DFT results

PBE+U run on ErEu2Rh in Pnma finished: formation enthalpy = -0.33 eV/atom
PET-OMAD-S (machine-learned potential) run on monoclinic Ga1 N2 Y1 in Cm, #8 (remark: without LO-TO splitting) finished: maximum zone-center phonon frequency (no LO-TO splitting) = 692 cm-1
PBEsol run on monoclinic ordered WGe0.8Si1.2 in Cm, #8, (001)-plane biaxial strain: +1% finished: a-axis lattice constant = 12.70 angstrom, b = 3.278 angstrom, cell length c = 10.23 angstrom, ρ_calc = 10.75 g/cm³, mean NN distance = 2.614 angstrom, d_min(Ge–first shell) = 2.610 angstrom
r2SCAN run on rhombohedral O3 Tl1 Y1 in R32, #155, same cell size and shape as YInO3 finished: frequency of the lowest Γ-point optical mode (negative values denote imaginary frequencies) = 112.6 cm-1
PBEsol run on orthorhombic Cd1 F2 in Pbcn, #60 (remark: doubtful) finished: directionally averaged hole effective mass (harmonic mean) = 2.527 mₑ
HSE06 run on triclinic ordered In0.5Ga0.25Al0.25P in P1, #1, 54% unlike-species pairs, Cm ordering (remark: doubtful: it includes the strain energy of another functional's geometry) finished: energy relative to the Cm ordering with 46% unlike pairs = -11.28 meV per atom
MACE-MPA-0 (machine-learned potential) run on trigonal C2 Hf2 N1 Nb1 in P3m1, #156 finished: frequency of the lowest Γ-point optical mode (negative values denote imaginary frequencies) = 96.27 cm-1
PBE run on tetragonal Ce1 Cu1 O4 Sr1 in I4mm, #107, pressurized to 10 GPa finished: relative volume variation = -7.064 %
PBE0@PBE run on monoclinic Ca1 O6 Sr2 Te1 in C2/m, #12 finished: computed energy band gap = 5.96 eV; vs experiment: Ca1 O6 Sr2 Te1 (monoclinic double perovskite, P21/c): band gap 3.75 eV (ceramic, UV-vis diffuse reflectance)
PBE run on trigonal Al2 Ca1 Ge2 in P-3m1, #164 finished: computed energy band gap = 0.00 eV
PBEsol run on NiAs-type MoN in P63/mmc, #194 finished: N(E) within ~0.2 eV of EF = 0.465 states/eV per atom, average electron speed at the Fermi level = 7.106 10⁵ m/s
PBEsol run on hexagonal Ag1 Cu1 In1 Pd3 in P-6m2, #187, pressurized to 2.5 GPa finished: a-axis lattice constant = 4.406 angstrom, cell length c = 5.416 angstrom, ρ_calc = 11.04 g/cm³, mean NN distance = 2.583 angstrom